rev-vdW-DF2 run on WSnS2Se2 in P3m1, no. 156 finished: average DOS within approximately ±0.2 eV of the Fermi level = 0.258 states/eV per atom
DFT (r2SCAN) run on Ag2ZnSiO4 in I-4, no. 82 finished: median energy of optical transitions = 8.374 eV
DFT (LDA) run on orthorhombic SrCuO2, +2% uniaxial strain along [010], other dimensions held finished: theoretical electronic band gap = 0.0 eV; vs experiment: SrCuO2 (Cmcm): optical gap 1.42 eV (roughly, for light polarised along the Cu–O chains, at 300 K, by optical absorption and photoreflectance, on a single crystal)
hybrid DFT (HSE06) run on intermetallic InSnBi in P-43m, no. 215 finished: theoretical electronic band gap = 0.0 eV
OFR2 run on intermetallic MgScIr4 in F-43m, no. 216, +1% uniaxial strain along [111], other dimensions held finished: average DOS within approximately ±0.2 eV of the Fermi level = 0.879 states/eV per atom
DFT (r2SCAN) run on scandium nickel silicide ScNi2Si3 in I4/mmm, no. 139, +3% uniaxial strain along [100], other dimensions held finished: average nearest-neighbor distance = 2.359 Å, minimum first-shell distance around Sc = 2.906 Å, maximum distance from Sc to its first-shell neighbors = 3.071 Å
PET-OMAD-S (machine-learned potential) run on RbBeAs in P63/mmc, on the lattice of RbBeP finished: elastic tensor component C44 = 24.08 GPa, Voigt-Reuss-Hill Poisson ratio ν_VRH = 0.223, longitudinal sound speed in the polycrystalline material = 4.851 km/s, aggregate shear-wave velocity VS = 2.895 km/s, Debye temperature (elastic) = 342.0 K
DFT-PBEsol run on indium gallium aluminum antimonide InGaAlSb3 in I4mm, no. 107 finished: formation energy from the elements = 0.0 eV per atom
hybrid DFT (HSE06) run on intermetallic Ag7Zn3 in C2/m, no. 12, -3% biaxial strain in the (001) plane finished: theoretical electronic band gap = 0.0 eV
SevenNet-0 (machine-learned potential) run on intermetallic Sc5Mn4Cu in P4/mmm, no. 123 finished: V/N = 16 Å3/atom
SCAN run on intermetallic RhAgNiAl5 in P3m1, no. 156 finished: theoretical electronic band gap = 0.0 eV
DFT-PBEsol run on BeZn2SeTe2 in Imm2, no. 44 (remark: doubtful) finished: mh* (harmonic average over directions) = 0.256 m₀
DFT-PBEsol run on tantalum niobium silicide TaNb2Si6 in I212121, no. 24, I212121 order with 33% unlike pairs finished: formation energy from the elements = -0.6 eV per atom
HISS run on AgNCO in Cmcm, no. 63 finished: theoretical direct band gap = 4.077 eV
DFT-PBEsol run on intermetallic PtPd2Tl in P4/mmm, no. 123, +1.6% biaxial strain in the (001) plane finished: average DOS within approximately ±0.2 eV of the Fermi level = 0.808 states/eV per atom, mean magnitude of the group velocity on the Fermi surface = 3.473 10⁵ m/s, E_strained − E_unstrained = 2.240 meV/atom, mean in-plane normal stress in the tension-positive convention = 1.659 GPa
DFT (LDA) run on intermetallic Ta3VRh2 in Fmm2, no. 42 (remark: doubtful: it includes the strain energy of another functional's geometry) finished: formation energy from the elements = -0.2 eV per atom
PET-OMat-S (machine-learned potential) run on tantalum nitride Ta3N5 in Cmcm, no. 63, -3% uniaxial strain along [001] finished: V/N = 13 Å3/atom; vs experiment: unstrained Ta3N5 (Cmcm): volume 12.82 Å³/atom (diffraction)
MACE-MPA-0 (machine-learned potential) run on MnFe3PtNi3 in Imm2 finished: V/N = 12 Å3/atom
DFT (r2SCAN) run on intermetallic Mg4Ta2Pd3Ir3 in P4/mmm, no. 123 finished: formation energy from the elements = -0.5 eV per atom
WC run on intermetallic Mg5NiIn in P4/mmm, no. 123 finished: average DOS within approximately ±0.2 eV of the Fermi level = 0.396 states/eV per atom
r2SCAN+rVV10 run on intermetallic Ta3Cr2 in I4/mmm, no. 139, on the lattice of V3Cr2 finished: theoretical electronic band gap = 0.0 eV
MACE-MPA-0 (machine-learned potential) run on strontium vanadium nitride Sr3VN3 in Cmcm, no. 63 finished: frequency of the lowest Γ-point optical mode (negative values denote imaginary frequencies) = 48.25 cm-1
SevenNet-0 (machine-learned potential) run on lanthanum manganese cobalt phosphide La2MnCo3P4 in P-4m2, no. 115 finished: polycrystalline shear modulus in the Voigt-Reuss-Hill approximation = 51.89 GPa, VRH-averaged elastic modulus E = 137.5 GPa, elastic tensor component C11 = 221.3 GPa, elastic tensor component C12 = 106.9 GPa, elastic tensor component C13 = 94.72 GPa, elastic tensor component C33 = 163.3 GPa
DFT-PBEsol run on manganese silver selenide MnAg3Se4 in I-42m, no. 121, spins alternating (001) planes finished: magnetic moment per atom = 0.0 μ_B/atom